Computed values

| Crystal | Symmetry | Case | lab value | Theory | Remark | Result |
|---|---|---|---|---|---|---|
| CoVSi₄ | R3̄m, no. 166 | - | - | PBEsol | - | formation energy -0.37 eV/atom |
| TaNbCN | P3m1, no. 156 | +1.5% [0001] uniaxial strain | - | PBEsol | - | volume per atom 13.3 Å³/atom |
| FeCo3 | Pmm2 | - | - | PBEsol | - | net spin moment 1.81 μB/atom |
| Hf₃Ti₂CrN₆ | Pm, no. 6 | - | - | r2SCAN | doubtful: the run may have ended in a false, metastable or unconverged electronic or spin state | electronic density of states near the Fermi level (within about 0.4 eV) 0.390 states/eV per atom; spin polarization near the Fermi level 0.09 %; maximum atom-resolved spin moment 0.637 Bohr magnetons |
| Cu₂InAlO₄ | P3̄m1, no. 164 | ε = +3.6% along [11̄00], all other strain components zero | - | r2SCAN | - | elastic strain energy 9.252 meV atom⁻¹; σ (uniaxial, tension positive) 6.674 GPa |
| K₃TaO₈ | I4̄2m, no. 121 | -1.5% (001) biaxial strain | - | r2SCAN+D3(BJ)-ATM | - | frequency of the lowest Γ-point optical mode (negative values denote imaginary frequencies) 45.92 1/cm; relative permittivity εr (electronic contribution, averaged over directions) 2.653; n∞ (orientational average) 1.629; Δn (ne − no) 0.024 |
| selenium (Se) | Pbam, no. 55 | - | Se (P3121): density 4.82 g/cm³ (298 K) | PBE | - | crystal density 5.108 g/cm3; average nearest-neighbor distance 2.374 Å; cell length a 4.428 Å; length of lattice vector b 8.281 Å; length of lattice vector c 2.801 Å; average of the 6 shortest interatomic distances from the Se site 2.969 Å |
| PbZnS₂ | P3m1, no. 156 | - | - | rev-vdW-DF2 | - | volume per atom 26.1 Å³/atom |
| GeSn5N8 | Pm | - | - | PBE | without LO-TO splitting | top zone-centre optical mode 779 1/cm |
| BiSbSTe₂ | - | 2D sheet | - | PBE | - | E_vac − E_CBM 4.43 eV |
| Ba₂ZrSnO₆ | Fm3̄m, no. 225 | +1.5% [111] uniaxial strain | unstrained BaZr0.5Sn0.5O3 (alloy, Pm-3m): band gap 4.2 eV (UV-vis diffuse reflectance at room temperature) | HSE06@PBE | - | calculated Eg (direct) 5.532 eV |
| FeCoPtNi | Pmmm, no. 47 | +1.6% (001) biaxial strain | - | PBEsol | - | electronic density of states near the Fermi level (within about 0.2 eV) 0.790 states/eV per atom; ⟨vF⟩ 3.209 10⁵ m/s; spin polarization near the Fermi level -54.86 %; maximum atom-resolved spin moment 2.899 Bohr magnetons |
| Mg4CdZnO6 | P2/m | - | - | PET-OMat-S (machine-learned potential) | - | bulk modulus B 146 GPa |
| TaZr₃C₂Ge₂ | Cmm2, no. 35 | - | - | PBEsol | - | electronic density of states near the Fermi level (within about 0.2 eV) 0.539 states/eV per atom |
| HfWO₅ | I4mm, no. 107 | external pressure of 20 GPa | - | PBEsol | - | cell length a 5.204 Å; length of lattice vector c 7.100 Å; crystal density 7.640 g/cm3; average nearest-neighbor distance 1.817 Å; average of the 5 shortest interatomic distances from the Hf site 1.961 Å |
| vacancy-ordered double perovskite cesium hexachlorostannate | - | +0.75% (001) biaxial strain | - | PET-MAD-S 1.6 (machine-learned potential) | - | elastic strain energy 0.133 meV atom⁻¹; half-trace of the in-plane stress tensor (compression negative) 0.107 GPa |
| TaNbN2 | Pmmn | - | - | r2SCAN | - | electronic density of states near the Fermi level (within about 0.2 eV) 0.404 states/eV per atom |
| TaW | Cmmm, no. 65 | - | - | MS2 | - | electronic density of states near the Fermi level (within about 0.2 eV) 0.714 states/eV per atom; ⟨vF⟩ 6.641 10⁵ m/s |
| BaAl₂TiO₆ | P4/mmm, no. 123 | - | - | rigid-ion Morse (force field) | - | elastic stiffness c11 176.1 GPa; elastic stiffness c12 243.9 GPa; elastic stiffness c13 128.3 GPa; elastic stiffness c33 298.9 GPa; elastic stiffness c44 6.30 GPa |
| Co₆MnO₈ | R3̄m, no. 166 | - | - | PBE | doubtful | formation energy -0.83 eV/atom |
| rock-salt CrN | Fm-3m | - | CrN (Fm-3m): highest zone-centre phonon 403 cm⁻¹ (film, 300 K, far-infrared ellipsometry) | PBEsol | not the ground state; without LO-TO splitting | top zone-centre optical mode 286 1/cm |
| lanthanum aluminate (LaAlO₃) | I4/mcm, no. 140 | +1.5% shear deformation between [110] and [001] | - | r2SCAN | doubtful | hole effective mass (harmonic mean over directions) 1.535 mₑ |
| PbTi₂SiO₈ | P3m1, no. 156 | - | - | PBEsol0 | - | calculated energy band gap 3.98 eV |
| Pb₂SSe | R3̄m, no. 166 | - | - | PBE | - | modulus of rigidity (Hill average) 28.49 GPa; VRH Young's modulus 71.75 GPa; elastic stiffness c11 85.50 GPa; elastic stiffness c12 26.34 GPa; elastic stiffness c13 37.22 GPa |